KLiBi2O6 (#155), ε_[1-100] = -3%, uniaxial by SCAN => calculated band gap 0.31 eV
Mg2SnGeN4 (#7), +2% (001) biaxial strain, out-of-plane dimension fixed by HSE06@PBE => calculated band gap 2.78 eV
anatase titania (#141), under biaxial strain of -1% in the (110) plane by RPBE => calculated band gap 2.04 eV; vs observed: unstrained TiO2 (anatase, I41/amd): band gap = 3.2 eV (bulk value)
vacancy-ordered double perovskite cesium tin(IV) chloride, under biaxial strain of -0.75% in the (001) plane by DFT (PBEsol) => calculated band gap 2.54 eV; vs observed: unstrained Cs2SnCl6 (Fm-3m): optical gap = 4.89 eV (powder, diffuse reflectance)
Ag2InAlSe4 (#5) by PBE0 => calculated band gap 2.24 eV
HgAs2O6 (#162) by DFT (PBE) => calculated band gap 0.52 eV
Bi5SbTe9, sheet, biaxially strained in plane by -1% by DFT (PBEsol) => calculated band gap 0.92 eV
YScAlN3 (#156) by r2SCAN meta-GGA => calculated band gap 0.72 eV